First-principles data

We ran r2SCAN+rVV10 on the (0001) face of cesium yttrium telluride CsY₂Te₃ [No. 187] and found that its work function is 1.8 eV. We ran DFT-r2SCAN on As₂BaCo₈Ge₃Mn₃ [No. 115] and found that its calculated band gap is 0.0 eV. When the (112̄0) face of strontium lanthanum indium arsenide Sr₂LaIn₅As₆ [No. 156] is calculated with DFT-r2SCAN (remark: on (11−20), N next to La and Sr, H to As), the energy of NH3's fragments side by side in r2SCAN is -1.05 eV. We ran r2SCAN+rVV10 on Ba2As [R-3m] and found that its formation energy is -1.1 eV/atom. When the lithium gold silicide LiAuSi [No. 216] is calculated with DFT-r2SCAN, the density is 7.65 g/cm³, the cohesive energy is 3.47 eV/atom and the states at Fermi level is 0.39 per eV per atom. When the (101̄1) face of Al₂O₆Te [No. 150] is calculated with DFT-r2SCAN (remark: may be polar), the surface energy is 1.4 J/m2. We ran DFT-r2SCAN on Ca₂Ge₃O₈ [No. 12] and found that its volume is 12 Å³/atom. We ran HSE06+D3 on AsS₂Sb₂ [No. 12] and found that its volume is 22 Å³/atom. Experimentally, it has a volume of 24.04 Å³/atom (diffraction). We ran DFT-r2SCAN on C₈Ce₃N₄Zr₉ [No. 25] (face: (2 1 0)) and found that its share of the equilibrium shape on its main form of face is 59 % and its flatness of the equilibrium shape is 2.24. When BeFPSr [No. 129] is calculated with DFT-HSE06, the magnetic moment is 0.0 μB/atom. We ran DFT-r2SCAN on Bi₂O₂S [No. 58] and found that its shear modulus is 30 GPa and its Young's modulus is 77 GPa. We ran DFT-r2SCAN on AlBaGeLiMgN₄ [No. 82] and found that its volume is 13 Å³/atom.